When MgZn3S4 in P-43m is calculated with r²SCAN+rVV10, the calculated energy gap is 2.93 eV. As measured, Zn0.75Mg0.25S (alloy, P63mc) has a band gap of 3.95 eV (film, 300 K, optical transmission).
We ran r²SCAN+rVV10 on Rb2AgVSe4 in Fddd and found that its V/N is 30.1 A^3/atom. Measurements on it find a volume of 30.71 Å³/atom (diffraction).